First-principles data

According to PBEsol, K2SnGeTe4 (Fmm2) (remark: without LO-TO splitting) has a highest phonon wavenumber at q = 0 (without LO–TO splitting) of 220 cm-1.
At the PBEsol level, tetragonal GaIr$_{4}$Fe$_{3}$ (P4/mmm) shows a shear sound speed (polycrystalline) of 2.195 km/s and a Θ$_{D}$ (elastic) of 310.7 K.
At the HSE06 level, BaCa2P2 (P-3m1) (+3% uniaxial strain along [11-20]) shows an average volume per atom of 31.2 Å3/atom.
In experiments on MgGeP2 (sphalerite, F-43m), the band gap is 2.0 eV. According to HISS+SOC, chalcopyrite MgGeP$_{2}$ has a computed lowest direct band-gap energy E$_{dir}$ of 2.351 eV.
According to PBEsol, orthorhombic Tl$_{3}$KFr$_{2}$Cl$_{6}$ (Amm2) has a hole effective mass (harmonic mean over directions) of 0.729 m0.
Measurements on BeSe (F-43m) find a = 5.139 Å (sphalerite, 298 K) and a density of 4.315 g/cm³ (sphalerite). At the r²SCAN level, B3 BeSe shows a cell parameter a of 5.167 angstrom, a density of 4.236 g/cc, an avg. NN distance r$_{NN}$ of 2.237 angstrom, a shortest Se nearest-neighbour distance of 2.237 angstrom and a maximum distance from Se to its first-shell neighbors of 2.237 angstrom.
According to LDA, monoclinic ordered NbAs$_{0.75}$P$_{0.25}$ (C2) has a heat of formation of -0.85 eV per atom.
At the MACE-MPA-0 (machine-learned potential) level, monoclinic Cu$_{2}$MgSiSeTe$_{3}$ (Cm) shows a G$_{VRH}$ of 18.37 GPa, a polycrystalline Young's modulus (Hill) of 48.90 GPa, a ν (Hill average) of 0.331, a v$_{L}$ (polycrystal) of 3.841 km/s, a shear sound speed (polycrystalline) of 1.931 km/s and a Θ$_{D}$ (elastic) of 214.9 K.
At the LDA level, KAuCl2 (R-3m, rhombohedral) shows a heat of formation of -1.12 eV per atom.
According to r²SCAN, tetragonal Sn$_{3}$In (I4/mmm) (remark: doubtful) has an electronic density of states near the Fermi level (within about 0.2 eV) of 0.424 states/eV per atom.
In the lab, MoAs2 (C2) shows a volume of 16.77 Å³/atom (diffraction). According to HSE06, monoclinic MoAs$_{2}$ (C2/m) has an average volume per atom of 16.5 Å3/atom.
According to PBEsol, trigonal BeZnAsH (P3m1) has a cell parameter a of 3.559 angstrom, a lattice parameter c of 4.365 angstrom, a density of 5.214 g/cc, an avg. NN distance r$_{NN}$ of 1.799 angstrom and a mean nearest-neighbour (NN) distance of zinc for a coordination number of 3 of 2.066 angstrom.
According to GFN1-xTB (tight binding), Ge3Si5 (P-4m2) (+2.4% biaxial strain in the (110) plane) has an average volume per atom of 23.4 Å3/atom.
According to HSE06, rhombohedral AlGa$_{2}$Sr$_{4}$ (R$\bar{3}$m) has an average volume per atom of 34.3 Å3/atom.
At the G0W0+BSE level, zinc-blende BeS shows an E$_{B}$ of the lowest-lying direct exciton of 0.377 eV, an E$_{X}$ (lowest bright state) of 6.608 eV and a refractive index at 589 nm including excitonic effects of 2.460.
At the HSE06 level, WAlO4 (C2/m) (+1% biaxial strain in the (010) plane, other dimensions held) (remark: without LO-TO splitting) shows a highest phonon wavenumber at q = 0 (without LO–TO splitting) of 881 cm-1.
At the HSE06 level, Li2SiS3 (Cmc21) (at 6 GPa) shows a computed lowest direct band-gap energy E$_{dir}$ of 4.393 eV.
According to PBEsol, tetragonal GaZn$_{2}$AgTe$_{4}$ (I$\bar{4}$2m) has a heat of formation of -0.31 eV per atom.
According to r²SCAN, monoclinic Al$_{2}$Cu$_{2}$S$_{3}$Te (C2) (+0.75% isotropic strain within the (100) plane) has a maximum distance from S to its first-shell neighbors of 2.354 angstrom and an out-of-plane strain normal to (100) of -0.903 %.
According to PBE0, cubic Ta$_{2}$KCsO$_{6}$ (Fm$\bar{3}$m) (remark: doubtful: it includes the strain energy of another functional's geometry) has a mixing enthalpy with respect to Pm$\bar{3}$m KTaO$_{3}$ and Pm$\bar{3}$m CsTaO$_{3}$ of 14.06 meV atom⁻¹.
At the LDA level, HfSeTe (P3m1) (+3.6% uniaxial strain along [11-20]) shows an electronic density of states near the Fermi level (within about 0.2 eV) of 0.228 states/eV per atom.
At the GFN1-xTB (tight binding) level, orthorhombic Ga$_{6}$InP$_{7}$ (Imm2) (+2.4% isotropic strain within the (001) plane) shows an average volume per atom of 23.3 Å3/atom.
At the SevenNet-0 (machine-learned potential) level, beta-Co$_{2}$As$_{2}$O$_{7}$ (C2/m) shows a minimum optical phonon frequency ω$_{min}$ at the Γ point (imaginary modes negative) of -72.22 cm-1.
At the SevenNet-0 (machine-learned potential) level, Zr4MgSiC2 (P-6m2) shows a heat of formation of -0.66 eV per atom.